{"compound": "Zr-Fe-Sn compound ZrFe6Sn6", "space_group": "P6/mmm, no. 191", "method": "DFT-r2SCAN", "largest atomic magnetic moment [μ_B]": 2.71, "μ0M [T]": 0.00, "spin polarization ratio at the Fermi energy (absolute value) [%]": 0.00, "energy of the lowest non-ferromagnetic order relative to the ferromagnetic state [meV per magnetic atom]": -7.8}
{"compound": "LiRh3O6 (lithium rhodium oxide)", "space_group": "C2/m, no. 12", "method": "SCAN", "remark": "the magnetic order is undecided", "largest atomic magnetic moment [μ_B]": 0.11, "μ0M [T]": 0.00, "spin polarization ratio at the Fermi energy (absolute value) [%]": 0.00, "energy of the lowest non-ferromagnetic order relative to the ferromagnetic state [meV per magnetic atom]": -2}
{"compound": "VS (vanadium sulfide)", "space_group": "P63/mmc, no. 194", "method": "r2SCAN+rVV10", "largest atomic magnetic moment [μ_B]": 2.19, "μ0M [T]": 0.00, "energy of the lowest non-ferromagnetic order relative to the ferromagnetic state [meV per magnetic atom]": -364}
{"compound": "FeTi4Sn3O16 (iron titanium tin oxide)", "space_group": "C2/m, no. 12", "method": "r2SCAN+U", "largest atomic magnetic moment [μ_B]": 3.38, "energy of the lowest non-ferromagnetic order relative to the ferromagnetic state [meV per magnetic atom]": -2}
{"compound": "Sc2ZrC (scandium zirconium carbide)", "space_group": "R-3m, no. 166", "method": "DFT-r2SCAN", "largest atomic magnetic moment [μ_B]": 0.56, "μ0M [T]": 0.00, "spin polarization ratio at the Fermi energy (absolute value) [%]": 0.00, "energy of the lowest non-ferromagnetic order relative to the ferromagnetic state [meV per magnetic atom]": -17}
{"compound": "FeSc2AlO6 (iron scandium aluminum oxide)", "space_group": "R3, no. 146", "method": "DFT-HSE06", "remark": "the magnetic order is undecided", "largest atomic magnetic moment [μ_B]": 4.01, "μ0M [T]": 0.56}
{"compound": "Ga7RuSi8O28", "space_group": "P1, no. 1", "method": "DFT-r2SCAN", "largest atomic magnetic moment [μ_B]": 2.93, "μ0M [T]": 0.12}
{"compound": "hexagonal Co2Ge", "method": "DFT-r2SCAN", "largest atomic magnetic moment [μ_B]": 1.57, "μ0M [T]": 0.00, "spin polarization ratio at the Fermi energy (absolute value) [%]": 0.00, "energy of the lowest non-ferromagnetic order relative to the ferromagnetic state [meV per magnetic atom]": -40}
{"compound": "Sr10Ce2Cu3O6N6", "space_group": "C2/m, no. 12", "method": "DFT-r2SCAN", "remark": "the magnetic order is undecided", "largest atomic magnetic moment [μ_B]": 0.44, "μ0M [T]": 0.02, "spin polarization ratio at the Fermi energy (absolute value) [%]": 96, "energy of the lowest non-ferromagnetic order relative to the ferromagnetic state [meV per magnetic atom]": 0.0}
{"compound": "Y-Co-Al compound Y5Co4Al3", "space_group": "Pmc21, no. 26", "method": "DFT-r2SCAN", "largest atomic magnetic moment [μ_B]": 1.46, "μ0M [T]": 0.00, "spin polarization ratio at the Fermi energy (absolute value) [%]": 0.00, "energy of the lowest non-ferromagnetic order relative to the ferromagnetic state [meV per magnetic atom]": -56.6}
{"compound": "LaMnTi2O6 (lanthanum manganese titanium oxide)", "space_group": "Pmc21, no. 26", "method": "DFT-r2SCAN", "largest atomic magnetic moment [μ_B]": 4.15, "μ0M [T]": 0.41, "spin polarization ratio at the Fermi energy (absolute value) [%]": 100, "energy of the lowest non-ferromagnetic order relative to the ferromagnetic state [meV per magnetic atom]": -18}
{"compound": "AcTiO3 (actinium titanium oxide)", "space_group": "Pm-3m, no. 221", "method": "DFT-r2SCAN", "remark": "the magnetic order is undecided", "largest atomic magnetic moment [μ_B]": 0.33, "μ0M [T]": 0.00, "spin polarization ratio at the Fermi energy (absolute value) [%]": 0.00, "energy of the lowest non-ferromagnetic order relative to the ferromagnetic state [meV per magnetic atom]": -5}
{"compound": "V3(PO4)2", "space_group": "R-3m", "method": "DFT-HSE06", "largest atomic magnetic moment [μ_B]": 2.20, "μ0M [T]": 0.00, "energy of the lowest non-ferromagnetic order relative to the ferromagnetic state [meV per magnetic atom]": -223}
{"compound": "Sc2Nb2F13 (scandium niobium fluoride)", "space_group": "P1, no. 1", "method": "DFT-r2SCAN", "remark": "the magnetic order is undecided", "largest atomic magnetic moment [μ_B]": 0.93, "μ0M [T]": 0.00, "energy of the lowest non-ferromagnetic order relative to the ferromagnetic state [meV per magnetic atom]": -0.7}
{"compound": "AlB2-type MnB2", "space_group": "P6/mmm", "method": "DFT-r2SCAN", "largest atomic magnetic moment [μ_B]": 2.92, "μ0M [T]": 0.00, "spin polarization ratio at the Fermi energy (absolute value) [%]": 0.00, "energy of the lowest non-ferromagnetic order relative to the ferromagnetic state [meV per magnetic atom]": -209, "measured": "ordered moment = 2.6 μB (powder, for Mn, neutron diffraction), saturation moment per atom = 0.0833 μB (AlB2 type, bulk magnetic measurements)"}
{"compound": "AgReO3 (silver rhenium oxide)", "space_group": "Pn-3, no. 201", "method": "DFT-r2SCAN", "remark": "the magnetic order is undecided", "largest atomic magnetic moment [μ_B]": 0.13, "μ0M [T]": 0.06, "spin polarization ratio at the Fermi energy (absolute value) [%]": 18, "energy of the lowest non-ferromagnetic order relative to the ferromagnetic state [meV per magnetic atom]": 2}
{"compound": "MoSiO2(PO4)", "space_group": "P21/c, no. 14", "method": "r2SCAN+U+rVV10", "largest atomic magnetic moment [μ_B]": 1.62, "μ0M [T]": 0.00, "energy of the lowest non-ferromagnetic order relative to the ferromagnetic state [meV per magnetic atom]": -80}
{"compound": "V-Ru-Be compound VRuBe2", "space_group": "I4/mmm, no. 139", "method": "DFT-r2SCAN", "largest atomic magnetic moment [μ_B]": 1.34, "μ0M [T]": 0.00, "spin polarization ratio at the Fermi energy (absolute value) [%]": 0.00, "energy of the lowest non-ferromagnetic order relative to the ferromagnetic state [meV per magnetic atom]": -125.1}
{"compound": "NaCu2Ta4O12 (sodium copper tantalum oxide)", "space_group": "Immm, no. 71", "method": "DFT-r2SCAN", "remark": "the magnetic order is undecided", "largest atomic magnetic moment [μ_B]": 0.40, "μ0M [T]": 0.05, "spin polarization ratio at the Fermi energy (absolute value) [%]": 100, "energy of the lowest non-ferromagnetic order relative to the ferromagnetic state [meV per magnetic atom]": 1.2}
{"compound": "Fe2BeB2", "space_group": "P4/mbm", "method": "DFT-r2SCAN", "largest atomic magnetic moment [μ_B]": 1.65, "μ0M [T]": 0.00, "spin polarization ratio at the Fermi energy (absolute value) [%]": 0.00, "energy of the lowest non-ferromagnetic order relative to the ferromagnetic state [meV per magnetic atom]": -50}
{"compound": "Ni-Pd-Pt compound NiPd3Pt2", "space_group": "P4/mmm, no. 123", "method": "DFT-r2SCAN", "largest atomic magnetic moment [μ_B]": 1.11, "μ0M [T]": 0.37, "spin polarization ratio at the Fermi energy (absolute value) [%]": 55, "energy of the lowest non-ferromagnetic order relative to the ferromagnetic state [meV per magnetic atom]": 17}
{"compound": "Co2AlB2", "space_group": "Cmmm", "method": "DFT-r2SCAN", "largest atomic magnetic moment [μ_B]": 0.54, "μ0M [T]": 0.00, "spin polarization ratio at the Fermi energy (absolute value) [%]": 0.00, "energy of the lowest non-ferromagnetic order relative to the ferromagnetic state [meV per magnetic atom]": -7}
{"compound": "La3Si4 (lanthanum silicide)", "space_group": "Immm, no. 71", "method": "DFT-r2SCAN", "remark": "the magnetic order is undecided", "largest atomic magnetic moment [μ_B]": 0.10, "μ0M [T]": 0.04, "spin polarization ratio at the Fermi energy (absolute value) [%]": 23}
{"compound": "CoFe4Se4 (cobalt iron selenide)", "space_group": "I4/m, no. 87", "method": "DFT-r2SCAN", "largest atomic magnetic moment [μ_B]": 3.10, "μ0M [T]": 0.00, "spin polarization ratio at the Fermi energy (absolute value) [%]": 0.00, "energy of the lowest non-ferromagnetic order relative to the ferromagnetic state [meV per magnetic atom]": -27}